Simulation summary

| Formula | Symmetry | Functional | Remark | Result | experiment |
|---|---|---|---|---|---|
| AlBr3 | P2_1/c | HSE06 | it relaxed far from the starting structure | average volume per atom 46.1 Å^3/atom | volume = 33.86 Å³/atom (diffraction) |
| α-Bi2Te3 | - | r2SCAN+D4 | - | unit-cell edge length a 4.400 angstrom; unit-cell parameter c 31.706 angstrom | a = 4.38, c = 30.6 Å (tellurobismuthite, natural mineral, trace Se, X-ray powder diffraction) |
| HgF | I4/mmm | HSEsol | - | calculated electronic band gap 2.42 eV | - |
| BaMnO3 | P6_3mc | r2SCAN | - | average volume per atom 13.6 Å^3/atom | BaMnO3 (P63/mmc): volume = 13.54 Å³/atom (diffraction) |
| B20 FeGe | P2_13 | HSEsol | - | average volume per atom 13.3 Å^3/atom | volume = 12.89 Å³/atom (diffraction) |
| GdRu2 | P63/mmc | vdW-DF3-opt2 | - | average volume per atom 17.7 Å^3/atom | - |
| K3NaSn3Se8 | P4/nbm | PBE | - | average volume per atom 32.5 Å^3/atom | - |
| Ti5Si3 | P63/mcm | PBEsol | - | shear modulus (isotropic average) 99.8 GPa; polycrystalline elastic modulus E 245 GPa; aggregate Poisson's ratio 0.227; single-crystal elastic constant C11 298 GPa; single-crystal elastic constant C12 119 GPa; single-crystal elastic constant C13 58.5 GPa | shear modulus = 96 GPa (single crystal, Hill average of elastic constants measured by resonance), Young's modulus = 235 GPa (polycrystal, nanoindentation at 50 mN), Poisson's ratio = 0.22 (hexagonal D88 (Mn5Si3 type), single crystal, derived from measured single-crystal elastic constants), C11 = 285 GPa (hexagonal Ti5Si3, 298 K), C12 = 106 GPa (single crystal, rectangular parallelepiped resonance), C13 = 53 GPa |
| trippkeite (CuAs2O4) | - | r2SCAN+D3 | - | bulk modulus 42 GPa | - |
| Tl6SI4 | P4/mnc | PBEsol | - | heat of formation -0.52 eV/atom | formation enthalpy = -595.1 kJ/mol (298 K, EMF) |
| Ca2ZnSi2O7 | P-42_1m | LDA | - | heat of formation -3.08 eV/atom | - |
| Pd3Si | Pnma | PET-OMATPES (a learned potential that was trained on r2SCAN), at its own relaxed structure and not DFT's | - | average volume per atom 14.6 Å^3/atom | - |
| AlB2-type CrB2 | - | vdW-DF-cx | - | heat of formation -0.37 eV/atom | formation enthalpy = -30 kcal/mol (298 K) |
| Mn7SiO12 | I4_1/acd | HSE06 | - | calculated electronic band gap 1.82 eV | - |
| Sc2Al | P6_3/mmc | LDA | - | unit-cell edge length a 4.795 angstrom; unit-cell parameter c 6.004 angstrom | a = 4.888, c = 6.166 Å (Ni2In type, powder, X-ray diffraction) |
| zinc-blende InP | - | r2SCAN | - | highest Γ phonon frequency (with NAC) 338 1/cm; ν_LO(Γ) 338 1/cm | zone-centre LO phonon = 42.7 meV (zinc blende, single crystal, 300 K) |